First-principles data

Formula; Symmetry; System; Functional; Remark; Result; measured
S2 Se2 Sn1 V1; No. 156; -; PBE; -; "average DOS within approximately ±0.2 eV of the Fermi level 0.420 states/eV per atom; spin polarisation near the Fermi level 77.97 %; largest single-site spin moment (m_max) 1.281 μB"; -
Ca1 O6 Zn5; No. 8; -; BLYP; -; volume 13.6 Å³/atom; -
C (carbon); -; ultrathin sheet, +2% in-plane uniaxial strain perpendicular to the shortest lattice vector; LCBOP (force field); -; "elastic strain energy 9.882 meV/atom; uniaxial stress (tension positive) 5.959 N/m"; -
CaTi2Sn2; P4/nmm; -; PBEsol; -; volume 23.9 Å³/atom; -
SrCaFe2O6; P4/mmm; +1.5% biaxial strain in the (100) plane; SevenNet-l3i5 (machine-learned potential); -; "elastic strain energy 3.418 meV/atom; avg. in-plane stress (+ = tension) 3.098 GPa"; -
Cs3Bi2; C2/c; -1% uniaxial strain along [100]; MACE-MPA-0 (machine-learned potential); -; volume 53.4 Å³/atom; unstrained Cs3Bi2 (C2/c): volume = 50.91 Å³/atom (293 K, diffraction)
Br1 I1 In2; No. 8; -1% biaxial strain parallel to (001); LDA; -; "maximum first-shell Br–neighbour separation r_max 3.249 Å; strain perpendicular to the (001) plane 1.074 %"; -
CsCl-type titanium aluminide; -; -; PBEsol+U; -; "average DOS within approximately ±0.2 eV of the Fermi level 1.162 states/eV per atom; mean carrier speed at the Fermi energy 2.718 10⁵ m/s"; -
Ag1 Zr2; No. 139; pressurized to 1.5 GPa; PET-OMat-S (machine-learned potential); without LO-TO splitting; ω_max(Γ) 197 cm-1; -
Pr3CdC; Pm-3m; on the lattice of Pr3AlC; PBE; -; "mean NN distance 2.701 Å; mean Cd-site bond distance (CN = 12) 3.527 Å"; -
Hf1 O4 Sn1; No. 65; constrained to the HfGeO₄ lattice; LDA; -; "mean NN distance 1.967 Å; mean Sn-site bond distance (CN = 6) 1.978 Å"; -
Pt2Si3; P63/mmc; -; PBE; without LO-TO splitting; ω_max(Γ) 333 cm-1; -